DFT results

formula  space group  system  method  theoretical band gap Eg [eV]  measured
C5Ge2Si7  R3m  P = 4 GPa  BEEF-vdW  0.0  -
F6MoPb  I4/m  -  LAK  0.8  -
Br2Cl2H2LiRb  P1  -  DFT-r2SCAN  5.1  -
BiPO4  I41/a  -  DFT-HSE06  5.1  BiPO4 (P21/c): band gap = 3.87 eV (powder, diffuse reflectance)
AsCu3S4  P-43m  -2.4% (001) biaxial strain, out-of-plane dimension fixed  DFT (LDA)  0.0  unstrained AsCu3S4 (enargite, Pmn21): band gap = 1.3 eV
CaLaSe2  P4/mmm  (001) biaxial strain, ε = +0.75%  v2-sregTM  0.0  -
MnSnTe4Tl2  I-42m  -  WC  0.5  -
B4Mn  Pnnm  uniaxial [001] strain of +0.75%  PBEsol+DMFT  0.0  -
Ga3InPSb3  Amm2  (100) biaxial strain, ε = +3%  vdW-DF-cx  0.0  -
Ga2Te5  I4/m  uniaxial [100] strain of +1%  DFT-HSE06  1.6  Ga2Te5 (I4/m): smallest direct gap = 1.36 eV (film, optical absorption corrected for scattering)
CaGeLaSn  Amm2  -  SG4  0.0  -
HgSe7TeZn7  P3m1  uniaxial [0001] strain of +1%  MVS  1.4  -